Q: What does DFT (r2SCAN) give for D022 titanium trialuminide (I4/mmm)?
A: The share of sunlight that a flat surface absorbs is 47 %, the plasmonic quality −ε1/ε2 at 300 nm is 0.00, the reflectance at 300 nm is 49 %, the transmittance of daylight through a film 10 nm thick is 15 % and the contrast of the reflectance between polarisations at 300 nm is 10 points.

Task: estimate the DFT (r2SCAN) result for BaCdLi4 (P-3m1).
Answer: density 2.66 g/cm³, energy above competing phases 32 meV/atom, cohesive energy 1.66 eV/atom and states at Fermi level 0.66 per eV per atom

Task: estimate the DFT (r2SCAN) result for KNa (P63/mmc).
Answer: density 0.92 g/cm³, cohesive energy 0.95 eV/atom and states at Fermi level 0.611 per eV per atom

Q: What does DFT (r2SCAN) give for lithium metaborate (Pna2_1)?
A: The strongest infrared line between 770 and 1250 cm⁻¹ is 878 cm⁻¹, the share of the strongest infrared line between 770 and 1250 cm⁻¹ in the strength of all is 20 %, the strength of the strongest infrared line between 770 and 1250 cm⁻¹ is 667 km/mol per formula unit and the strength per volume of all the infrared lines between 770 and 1250 cm⁻¹ is 84.23 km/mol per Å³.

Task: estimate the DFT (LDA) result for SbTi3 (Pm-3n).
Answer: density 6.66 g/cm³ and states at Fermi level 1.70 per eV per atom

Q: What does DFT (r2SCAN) give for Ba2HoSbO6 (Fm-3m)?
A: The volume is 14.9 Å³/atom.

Task: estimate the hybrid DFT (HSE06) result for Ca2NI (P63/mmc).
Answer: computed least direct gap 3.45 eV

Q: What does vdW-DF3-opt2 give for S2SeTa (P2_1/m)?
A: The density is 6.81 g/cm³, the energy above competing phases is 28 meV/atom and the states at Fermi level is 0.08 per eV per atom.

Measurements on Ni2SnTi (Fm-3m) find a density of 8.35 g/cm³ (AlCu2Mn type, powder, X-ray density).
Task: estimate the DFT (r2SCAN) result for L21 Ni2SnTi.
Answer: density 8.45 g/cm³, energy above competing phases 55 meV/atom, cohesive energy 4.74 eV/atom and states at Fermi level 0.58 per eV per atom

Q: What does r²SCAN+rVV10 give for MgN3SbZn (P2_1)?
A: The density is 5.35 g/cm³, the energy above competing phases is 17 meV/atom and the cohesive energy is 3.75 eV/atom.

Task: estimate the at 0 K, r²SCAN result for PZO (R3c).
Answer: largest clamped Pockels coefficient r 14.13 pm/V, largest clamped n³r 175.5 pm/V and clamped n³r over the permittivity along the field in the best direction 4.71 pm/V

Task: estimate the r²SCAN+rVV10 result for ClO4Ta (P2_1/m).
Answer: density 5.41 g/cm³, energy above competing phases 233 meV/atom and cohesive energy 5.15 eV/atom

Experimentally, Ba3OSi (Pnma) has a thermal conductivity of 1 W/(m K) (polycrystal, 87% dense, 300 K, less the electrons' part, laser flash).
Q: What does Boltzmann equation in r²SCAN+rVV10 give for inverse perovskite Ba3OSi (temperature: 300)?
A: The mean lattice thermal conductivity at 300 K by the Boltzmann equation in r2SCAN is 1.47 W/(m K), the lattice thermal conductivity in its worst direction at 300 K by the Boltzmann equation in r2SCAN is 1.42 W/(m K) and the ratio of the best direction's lattice thermal conductivity to the worst's at 300 K by the Boltzmann equation in r2SCAN is 1.08.

Task: estimate the DFT (r2SCAN) result for Au4PbSb3 (Imm2).
Answer: volume 24.1 Å³/atom

Q: What does DFT (r2SCAN) give for Li7PbSi2 (Cmmm)?
A: The density is 3.28 g/cm³, the energy above competing phases is 42 meV/atom, the cohesive energy is 2.60 eV/atom and the states at Fermi level is 0.19 per eV per atom.

Task: estimate the hybrid DFT (HSE06) result for CsRb(N3)2 (P4/mbm).
Answer: computed least direct gap 5.26 eV and computed band gap with spin-orbit coupling 5.26 eV

In experiments on BN (hexagonal layered, P63/mmc), the smallest direct gap is 6.36 eV (film, 300 K, photocurrent excitation spectroscopy).
Q: What does DFT (r2SCAN) give for boron nitride (F-43m)?
A: The computed least direct gap is 9.58 eV.

Task: estimate the DFT (r2SCAN) result for C2MgO6Pb (R-3).
Answer: highest vibration at Γ, without the longitudinal shift 1440 cm⁻¹, strongest Raman line between 120 and 400 cm⁻¹ 153 cm⁻¹, scattering efficiency of the strongest Raman line between 120 and 400 cm⁻¹ 56.9 10⁻⁹ per cm and steradian, scattering efficiency of all the Raman lines between 120 and 400 cm⁻¹, longitudinal ones aside 100.1 10⁻⁹ per cm and steradian and share of the strongest Raman line between 120 and 400 cm⁻¹ in the spectrum's area 29 %

Q: What does r²SCANh give for BrHMnO (P6_3mc)?
A: The band gap by r2SCANh is 3.81 eV and the excess of the least direct gap over the band gap by r2SCANh is 0.00 eV.

Q: What does r²SCAN+rVV10 give for Li4P10Sn3Zn7 (C2)?
A: The volume is 18.9 Å³/atom.

Q: What does DFT (r2SCAN) give for Li6MgO4 (P4_2/nmc)?
A: The magnetic moment is 0.00 μB/atom.

Task: estimate the DFT (r2SCAN) result for AsGaPt5 (P4/mmm).
Answer: magnetic moment 0.00 μB/atom

Q: What does DFT (r2SCAN) give for LiS2Ta (P2_1/m)?
A: The volume is 16.1 Å³/atom.

Q: What does hybrid DFT (HSE06) give for H3KZn (R3m)?
A: The computed band gap is 3.21 eV.